| Crystal | Space group | Case | Functional | Remark | Result | experimental value |
|---|---|---|---|---|---|---|
| tetragonal GdMnSi | P4/nmm, #129 | - | r2SCAN | the magnetic order is undecided | largest atomic moment 7.30 μB; magnetisation 1.55 T; size of the spin polarisation at Fermi level 11 %; lead of parallel spins over the best other order -122 meV per magnetic atom | saturation moment per atom 1.667 μB (magnetisation) |
| Ge(111) with coverages θ_Cl = 2/3 and θ_As = 1/3 at strain ε = +0.7% | - | - | VASP (PBE) | counted from the hydrogen-terminated face | added surface stress 0.757 N/m | - |
| cubic Yb2OsIr | Fm-3m, #225 | - | r2SCAN+rVV10 | - | computed band gap 0.00 eV | - |
| tetragonal Co2PtCu | P4/nmm, #129 | - | r2SCAN | - | energy of formation -0.07 eV/atom | - |
| Os/Co4/Ag1 stack under −2.5% strain | - | - | spin-polarised PBEsol | - | work function 4.70 eV | - |
| orthorhombic ThPd | Pnma, #62 | - | r2SCAN+rVV10 | - | density 11.67 g/cm³; energy above competing phases -30 meV/atom; cohesive energy 6.15 eV/atom; states at Fermi level 0.82 per eV per atom | - |
| monoclinic Rb2SrCl4 | C2, #5 | - | r2SCAN | - | energy of formation -2.48 eV/atom | - |
| cryolite-type Na3AlH6 | - | - | r2SCAN | - | computed band gap 3.54 eV | - |
| orthorhombic Th3Rh | Cmcm, #63 | - | r2SCAN | - | density 11.84 g/cm³; energy above competing phases -3 meV/atom; cohesive energy 6.32 eV/atom; states at Fermi level 0.97 per eV per atom | - |
| tetragonal LiGaSi2N4 | I-4, #82 | (110) face | r2SCAN | - | surface energy 2.93 J/m2 | - |
| BaAgSb | P63/mmc | (10-12) surface | r2SCAN+rVV10 | - | surface energy 0.75 J/m2 | - |
| trigonal Li2EuS2 | P-3m1, #164 | U: 5, valence: 2 | r2SCAN+U, with Eu²⁺ and U = 5 eV | - | position of the highest filled 4f level by r2SCAN+U 0.9 eV; position of the lowest empty 4f level by r2SCAN+U 11.2 eV | - |